PET-OMAD-S (machine-learned potential) gives orthorhombic AgCuAu₂Sn₂ in Immm ((010)-plane biaxial strain: +1%) a cell volume per atom of 18.9 Å³ per atom.
revPBE predicts that 3R-copper indium oxide ((0001)-plane biaxial strain: -1%) has a cell volume per atom of 14.6 Å³ per atom. Experiment gives unstrained CuInO2 (R-3m) a volume of 13.60 Å³/atom (diffraction).
GGA-PBEsol gives Sr2RuO2S2 in I4/mmm a cell volume per atom of 16.9 Å³ per atom.
r2SCAN+D3(BJ)-ATM gives hexagonal InGaSe₂ in P6̄m2 a cell volume per atom of 27.2 Å³ per atom.
EAM (force field) predicts that Cu in Fm-3m has a cell volume per atom of 11.8 Å³ per atom. Measurements on it find a volume of 11.83 Å³/atom (diffraction).
GGA-PBE predicts that orthorhombic HfV₂O₆ in C222 ((100)-plane biaxial strain: -2%) has a cell volume per atom of 20.4 Å³ per atom.
rigid-ion Morse (force field) gives tetragonal BaAl₂TiO₆ in I4̄2m (remark: doubtful: it relaxed to a cell whose proportions differ from the given one's by over 8%) a cell volume per atom of 11.1 Å³ per atom.
MACE-MPA-0 (machine-learned potential) gives LaAlO3 in P3m1 (remark: doubtful: it relaxed to a cell whose proportions differ from the given one's by over 8%) a cell volume per atom of 13.8 Å³ per atom. In experiments on LaAlO3 (Pm-3m), the volume is 11.11 Å³/atom (diffraction).
PET-MAD-S 1.6 (machine-learned potential) predicts that orthorhombic PtPdSi₂ in Pmc2₁ (uniaxial strain ε = +1% along [001]) has a cell volume per atom of 15.0 Å³ per atom.
GGA-PBE predicts that rhombohedral Co₄GeSi₃ in R3 (under an applied pressure of 4.5 GPa) has a cell volume per atom of 11.0 Å³ per atom.
PET-MAD-S 1.6 (machine-learned potential) gives KYPt2Bi2 in Pmm2 a cell volume per atom of 26.8 Å³ per atom.
GGA-PBEsol predicts that α-cristobalite SiO2 in P41212 (+1.2% biaxial strain in the (001) plane) has a cell volume per atom of 15.4 Å³ per atom. Experiment gives unstrained SiO2 (P41212) a volume of 14.27 Å³/atom (diffraction).
PET-MAD-S 1.6 (machine-learned potential) gives orthorhombic Ta₃Si₅Ge₈ in Pmm2 a cell volume per atom of 22.1 Å³ per atom.
rev-vdW-DF2 predicts that trigonal Mo₂SSe₂Te in P3m1 has a cell volume per atom of 21.6 Å³ per atom.
GGA-PBE gives alpha-elemental gallium (under an applied pressure of 8 GPa) a cell volume per atom of 18.0 Å³ per atom. In the lab, Ga (Cmce) at ambient pressure shows a volume of 19.47 Å³/atom (diffraction).
r²SCAN gives hexagonal titanium diboride (TiB₂) in P6/mmm (under an applied pressure of 16 GPa) a cell volume per atom of 8.1 Å³ per atom. Experimentally, TiB2 (P6/mmm) at ambient pressure has a volume of 8.59 Å³/atom (diffraction).
Stillinger-Weber (force field) gives orthorhombic CdHgSTe in Pmm2 a cell volume per atom of 29.0 Å³ per atom.
GGA-PBEsol gives orthorhombic HfSnSi₂O₈ in Cmmm a cell volume per atom of 10.0 Å³ per atom.
PET-MAD-S 1.6+D3(BJ) (machine-learned potential) predicts that trigonal Al₃GaN₄ in P3m1 has a cell volume per atom of 10.6 Å³ per atom.
rev-vdW-DF2 predicts that hexagonal InScPI in P6̄m2 has a cell volume per atom of 30.9 Å³ per atom.
MACE-MPA-0 (machine-learned potential) gives orthorhombic Fe₄PtNi₃ in Cmmm (uniaxial strain ε = +1% along [010]) a cell volume per atom of 12.2 Å³ per atom.
GGA-PBE predicts that orthorhombic Er₂Mn₂Ge₃ in Cmcm has a cell volume per atom of 18.2 Å³ per atom.
GGA-PBE gives rhombohedral CdZnSeTe in R3m a cell volume per atom of 29.4 Å³ per atom.
DFT-LDA predicts that monoclinic W₆C₅ in C2/m has a cell volume per atom of 10.6 Å³ per atom.